alpha-V2O5 (Pmmn) by optB88-vdW//rev-vdW-DF2 (remark: not checked against measurements; has imaginary modes) -> E_f -2.48 eV per atom; vs experimental value: formation enthalpy -370.6 kcal/mol, or -2.296 eV/atom (298.15 K)
Cu2O (Pn-3m) by RPBE//rev-vdW-DF2 (remark: not checked against measurements) -> E_f -0.33 eV per atom; vs experimental value: formation enthalpy -166.7 kJ/mol (cubic, 298 K)
orthorhombic molybdenum tetraiodide (Cmc21) by r²SCAN+rVV10//rev-vdW-DF2 (remark: not checked against measurements; open d shells are described poorly without a U) -> E_f (from solid Mo and I₂ gas) -0.56 eV per atom
orthorhombic tungsten diiodide (Cmce) by RPBE//rev-vdW-DF2 (remark: not checked against measurements) -> E_f (from solid W and I₂ gas) -0.19 eV per atom
TaB2 (P6/mmm) by PBEsol on rescaled r²SCAN geometries -> E_f -0.71 eV per atom; vs experimental value: formation enthalpy -194.7 kJ/mol (298 K, calorimetry)
tetragonal tungsten disilicide (I4/mmm) by r2SCAN -> E_f -0.31 eV per atom; vs experimental value: formation enthalpy -22 kcal/mol, or -0.318 eV/atom (C11 tetragonal)
monoclinic niobium tetrabromide (C2/m) by RPBE//rev-vdW-DF2 (remark: not checked against measurements) -> E_f (from solid Nb and Br₂ gas) -0.87 eV per atom
orthorhombic palladium tetrafluoride (Fdd2) by r²SCAN+rVV10//rev-vdW-DF2 (remark: not checked against measurements; counts from a falsely ferromagnetic state of an element) -> E_f -1.39 eV per atom
tetragonal N2 Ta1 Ti1 (I41/amd), ordered alloy by PBEsol on r²SCAN geometries -> E_f -1.53 eV per atom
tetragonal zinc diiodide (I41/acd) by optB88-vdW//rev-vdW-DF2 (remark: not checked against measurements) -> E_f (from solid Zn and I₂ gas) -0.91 eV per atom
monoclinic Al3 Mo1 (C2/m) by optB88-vdW//rev-vdW-DF2 -> E_f -0.32 eV per atom
orthorhombic tungsten(VI) dichloride dioxide (Pmc21) by optB88-vdW//rev-vdW-DF2 (remark: not checked against measurements; has imaginary modes) -> E_f (from solid W and O₂ gas and Cl₂ gas) -1.82 eV per atom
orthorhombic zirconium(IV) nitride (Pnma) by RPBE//rev-vdW-DF2 (remark: not checked against measurements) -> E_f -1.36 eV per atom
CrB-type HfAl by RPBE//rev-vdW-DF2 -> E_f -0.40 eV per atom; vs experimental value: formation enthalpy -79.79 kJ/mol, or -0.4135 eV/atom (direct synthesis calorimetry)
tetragonal O1 V8 (P42/mnm) by optB88-vdW//rev-vdW-DF2 (remark: not checked against measurements; open d shells are described poorly without a U) -> E_f -0.54 eV per atom
B4 zinc(II) oxide by rev-vdW-DF2 (remark: not checked against measurements; has imaginary modes) -> E_f -1.55 eV per atom; vs experimental value: formation enthalpy -348.5 kJ/mol (wurtzite, 298 K)
hexagonal pentanickel tetraphosphide (P63mc) by optB88-vdW//rev-vdW-DF2 (remark: not checked against measurements) -> E_f (from solid Ni and black phosphorus) -0.45 eV per atom
pyrite-type platinum diphosphide (Pa-3) by rev-vdW-DF2 (remark: not checked against measurements) -> E_f (from solid Pt and black phosphorus) -0.72 eV per atom
IrBr3 (C2/m) by r²SCAN+rVV10//rev-vdW-DF2 (remark: not checked against measurements; has imaginary modes) -> E_f (from solid Ir and Br₂ gas) -0.62 eV per atom
monoclinic pentascandium octachloride (C2/m) by optB88-vdW//rev-vdW-DF2 (remark: not checked against measurements; has imaginary modes; open d shells are described poorly without a U) -> E_f -2.04 eV per atom
B-niobium(V) oxide by rev-vdW-DF2 (remark: not checked against measurements; has imaginary modes) -> E_f -2.80 eV per atom; vs experimental value: Nb2O5 (phase not stated): formation enthalpy -1905 kJ/mol (298 K)
MoB (I41/amd) by r²SCAN+rVV10//rev-vdW-DF2 (remark: not checked against measurements) -> E_f -0.54 eV per atom; vs experimental value: formation enthalpy -103.9 kJ/mol, or -0.5384 eV/atom (powder, 298 K)
Mn5Si3-type Zr5Si3 (P63/mcm) by RPBE//rev-vdW-DF2 -> E_f -0.81 eV per atom; vs experimental value: formation enthalpy -137.6 kcal/mol (298 K)
C14 zirconium dialuminide by optB88-vdW//rev-vdW-DF2 -> E_f -0.54 eV per atom; vs experimental value: formation enthalpy -147 kJ/mol (298.15 K, value recommended from a review of earlier thermodynamic measurements)